ordered GeZr0.5Hf0.5O3 (Pmm2) by SevenNet-0 (machine-learned potential) (remark: without LO-TO splitting) → ω_max(Γ) 736 cm⁻¹
tetragonal tungsten trioxide (P4/ncc) by DFT (PBE) (remark: doubtful: it includes the strain energy of another functional's geometry) → formation enthalpy -2.2 eV atom⁻¹ [observed: WO3 (P21/c): formation enthalpy = -2.184 eV/atom]
ordered Sr0.5Ca0.5TiO3 (P4/mmm), at 7.5 GPa by DFT (PBE) → V/N 11 Å³/atom
delafossite CuInO2 (R-3m), +2.25% biaxial strain in the (0001) plane, other dimensions held by PET-OMAD-S (machine-learned potential) → E(ε) − E(0) 10.41 meV per atom, average in-plane stress (σ_xx + σ_yy)/2 (tensile > 0) 5.148 GPa
Sn3ZnO4 (Pmm2) by MACE-MPA-0+D3(BJ) (machine-learned potential) → V/N 18 Å³/atom
auricupride (AuCu3), under biaxial strain of -1.6% in the (001) plane by DFT (PBEsol) → electronic DOS in a window of about ±0.2 eV centered on the Fermi energy 0.281 states/eV per atom, E(ε) − E(0) 3.478 meV per atom, average in-plane stress (σ_xx + σ_yy)/2 (tensile > 0) -2.929 GPa
InBTeF4 (F-43m), lattice fixed to that of InBSeF4 by DFT (PBE) → electronic DOS in a window of about ±0.2 eV centered on the Fermi energy 0.067 states/eV per atom
CuAu-ordered GaP0.5As0.5, under biaxial strain of +1.6% in the (001) plane by DFT (PBE) → electron effective mass 0.04 m0
W7Mo (C2/m) by SCAN → electronic DOS in a window of about ±0.2 eV centered on the Fermi energy 0.436 states/eV per atom
rutile hafnium oxide by DFT-LDA (remark: without LO-TO splitting) → ω_max(Γ) 816 cm⁻¹ [observed: HfO2 (P21/c): highest zone-centre phonon = 773 cm⁻¹ (Raman scattering)]
ZrSi4Ge5 (R3m) by DFT (PBE) → calculated density 4.025 g/cm3, mean nearest-neighbour distance 2.448 angstrom, unit-cell edge length a 3.986 angstrom, c 50.98 angstrom, average distance from the Zr site to its 4 nearest neighbors 2.652 angstrom
Nb2Se3 (P2_1/m), ε_[100] = -1.2%, uniaxial by DFT (PBE) → unit-cell edge length a 6.562 angstrom, unit-cell parameter b 3.447 angstrom, c 9.319 angstrom, calculated density 6.859 g/cm3, mean nearest-neighbour distance 2.586 angstrom, minimum first-shell distance around Se 2.523 angstrom [observed: Nb2Se3 (P21/m): a = 6.503, b = 3.434, c = 9.215 Å (diffraction, on the paper's own axes); unstrained Nb2Se3 (Mo2S3 type, P21/m): density = 7.012 g/cm³ (X-ray density, X-ray diffraction)]
Ba2LaTaO6 (C2/m), under biaxial strain of +1% in the (001) plane by DFT (PBEsol) → hole effective mass m_h* harmonically averaged over directions 1.579 m0, E(ε) − E(0) 1.594 meV per atom, average in-plane stress (σ_xx + σ_yy)/2 (tensile > 0) 1.728 GPa
ordered Ga0.5Al0.5Sb (P3m1), ε_[1-100] = +0.5%, uniaxial by DFT-LDA → V/N 28 Å³/atom
MgMn2O4 (Fddd) by PBE+U → formation enthalpy -2.3 eV atom⁻¹
zirconium disulfide, two-dimensional crystal, ε_biax = -0.75% in plane by HSEsol → E_vac − E_VBM 7.0 eV
KSn3P3 (Pnma), ε_[010] = -2.4%, uniaxial by DFT (PBE) (remark: doubtful) → hole effective mass m_h* harmonically averaged over directions 0.845 m0, E(ε) − E(0) 3.492 meV per atom
GeSSe (P3m1) by PBE+D3(BJ) (remark: without LO-TO splitting) → ω_max(Γ) 350 cm⁻¹
AuIn3 (C2/m), under biaxial strain of -0.75% in the (001) plane by DFT (PBEsol) → V/N 23 Å³/atom
ordered In0.5Ga0.5N (Pmc2_1), ε_[001] = -0.5%, uniaxial by DFT (PBE) → V/N 14 Å³/atom
indium arsenate (P3_121), under biaxial strain of +2.4% in the (0001) plane by CHGNet 0.3.0+D3(BJ) (machine-learned potential) → V/N 14 Å³/atom
Au3Si (Fm-3m) by DFT-LDA (remark: doubtful: it includes the strain energy of another functional's geometry) → formation enthalpy 0.1 eV atom⁻¹
titanium dioxide(B) (C2/m) by HSE06 hybrid DFT → calculated direct band gap 4.498 eV [observed: TiO2 (anatase, I41/amd): smallest direct gap = 3.5 eV]
Mg2AsI (R3m), ε_[11-20] = +1.5%, uniaxial by DFT (PBEsol) → unit-cell edge length a 4.408 angstrom, c 22.09 angstrom, calculated density 3.318 g/cm3, mean nearest-neighbour distance 2.609 angstrom, minimum first-shell distance around I 2.937 angstrom, largest I–ligand distance in the first coordination shell 3.300 angstrom
In2Ga3AlN6 (P3m1) by r2SCAN meta-GGA → θ_D from the mean sound velocity 534.8 K
NbTa2MoS8 (P-6m2) by PBE+D3(BJ) → calculated density 6.046 g/cm3, mean nearest-neighbour distance 2.450 angstrom, unit-cell edge length a 3.264 angstrom, c 24.03 angstrom, average distance from the Ta site to its 6 nearest neighbors 2.459 angstrom
Ta2CN (Pmmm), atomic ordering with P4/mmm symmetry by DFT (PBE) → electronic DOS in a window of about ±0.4 eV centered on the Fermi energy 0.383 states/eV per atom, ΔE relative to the Pmmm configuration 4.966 meV per atom
ordered Ge0.25Si0.75O2 (P3) by rigid-ion Morse (force field) → V/N 18 Å³/atom
CoNiGe (P3m1) by DFT (PBEsol) → electronic DOS in a window of about ±0.2 eV centered on the Fermi energy 0.780 states/eV per atom, near-E_F spin polarization -10.23 %, maximum spin magnetic moment on a single atom 0.159 μ_B
Si3CGe2 (P3m1), -4.5% (0001) biaxial strain, out-of-plane dimension fixed by GFN1-xTB (tight binding) → electronic DOS in a window of about ±0.2 eV centered on the Fermi energy 0.168 states/eV per atom, E(ε) − E(0) 51.38 meV per atom, average in-plane stress (σ_xx + σ_yy)/2 (tensile > 0) -10.62 GPa
Cr3FeSi4 (R3), +1.2% biaxial strain in the (0001) plane by MACE-MPA-0 (machine-learned potential) → V/N 12 Å³/atom
lead zirconate (Pm-3m), lattice fixed to that of PbTiO3 by DFT (PBE) → lowest optical phonon frequency at Γ (imaginary shown as negative) -181.4 cm⁻¹, average high-frequency dielectric constant 6.769 [observed: unstrained PbZrO3 (Pbam): electronic permittivity = 4.8]